{"formula": "orthorhombic Mg₄N₂Se", "sg": "Cmcm, #63", "xc": "PET-OMat-S (machine-learned potential)", "volume [Å3/atom]": 14.3}
{"formula": "monoclinic Gd₂O₇Si₂", "sg": "C2/m, #12", "xc": "BEEF-vdW", "volume [Å3/atom]": 13.9, "measured": "Gd2O7Si2 (P-1): volume = 12.29 Å³/atom (diffraction)"}
{"formula": "MgGa2S2Te2", "sg": "C2", "xc": "HSE06", "volume [Å3/atom]": 27.3}
{"formula": "trigonal Al₃InN₄", "sg": "P3m1, #156", "case": "under uniaxial strain of +1% in the [0001] direction", "xc": "r2SCAN", "volume [Å3/atom]": 11.7}
{"formula": "CuHf3N4", "sg": "Pm-3m", "xc": "r2SCAN", "volume [Å3/atom]": 11.2}
{"formula": "rhombohedral Al₂InN₄Sc", "sg": "R-3m, #166", "case": "under 2.5 GPa pressure", "xc": "SCAN", "volume [Å3/atom]": 10.0}
{"formula": "rhombohedral CuGaNi₃Zr", "sg": "R3m, #160", "xc": "PET-OMat-S (machine-learned potential)", "volume [Å3/atom]": 13.3}
{"formula": "hexagonal MgRh₅", "sg": "P-62m, #189", "case": "(0001) in-plane biaxial strain of +2%", "xc": "LDA", "volume [Å3/atom]": 13.9}
{"formula": "Rb2InScS4", "sg": "P2/m", "xc": "MACE-MPA-0 (machine-learned potential)", "volume [Å3/atom]": 25.4}
{"formula": "trigonal As₃Ga₅InP₃", "sg": "P3m1, #156", "xc": "MACE-MPA-0 (machine-learned potential)", "volume [Å3/atom]": 23.2}
{"formula": "orthorhombic Al₂NbO₈Ta", "sg": "Immm, #71", "xc": "r2SCAN", "volume [Å3/atom]": 10.3}
{"formula": "rhombohedral Cd₄SSe₄Sn", "sg": "R3m, #160", "xc": "BEEF-vdW", "volume [Å3/atom]": 24.5}
{"formula": "cubic Cu₃Sn", "sg": "Pm-3m, #221", "xc": "LDA", "volume [Å3/atom]": 13.5, "measured": "Cu3Sn (Cmcm): volume = 14.29 Å³/atom (293 K, diffraction)"}
{"formula": "B4 OZn", "xc": "LDA", "volume [Å3/atom]": 11.4, "measured": "volume = 11.90 Å³/atom (298 K, diffraction)"}
{"formula": "KNa2Sb", "sg": "R3m", "xc": "PET-MAD-S 1.6 (machine-learned potential)", "volume [Å3/atom]": 37.7}
{"formula": "monoclinic NbSi₂Ta₂Zr", "sg": "Cm, #8", "xc": "PBEsol", "volume [Å3/atom]": 16.5}